Computed values

Formula & Space group & System & Method & Remark & Result & measured \\
\hline
Nb₂TaP₃ & Amm2, orthorhombic & - & DFT (PBEsol) & - & V/N 15.5 Å³ per atom & - \\
NiTi₃Si₄ & Pmc2₁, orthorhombic & -0.5% biaxial strain in the (001) plane & DFT (PBE) & - & computed band-gap energy 0.00 eV & - \\
Al₂GaN₃ & Cm, monoclinic & - & PBE0+D4 & - & computed band-gap energy 5.21 eV & Al2GaN3 (alloy, P63mc): band gap 4.87 eV (film, optical transmittance and reflectance) \\
Cr2CN & R-3m & spins ferromagnetic & DFT (r2SCAN) & - & electronic DOS in a window of about ±0.2 eV centered on the Fermi energy 0.528 states/eV per atom; avg. Fermi velocity v_F 3.079 10⁵ m/s; spin polarisation of the electronic states near the Fermi level 70.42 %; maximum local spin moment 2.426 Bohr magnetons & - \\
Zr3Co3GeSi2 & P-62m & - & DFT (PBE) & - & electronic DOS in a window of about ±0.2 eV centered on the Fermi energy 0.690 states/eV per atom; spin polarisation of the electronic states near the Fermi level 10.08 %; maximum local spin moment 0.330 Bohr magnetons & - \\
ordered Sc₀.₂₅Ga₀.₅Al₀.₂₅N & P3m1, trigonal & - & DFT (PBE) & - & hole conductivity effective mass (directional harmonic mean) 0.780 mₑ & - \\
ordered GeTe₀.₂₅Se₀.₇₅ & R3m, rhombohedral & +3.6% uniaxial strain along [0001] & DFT (PBEsol) & - & V/N 23.6 Å³ per atom & - \\
Ni₄Pt₃CoSi₈ & Cm, monoclinic & - & SevenNet-0 (machine-learned potential) & without LO-TO splitting & highest-frequency Γ mode without LO–TO splitting 367 cm-1 & - \\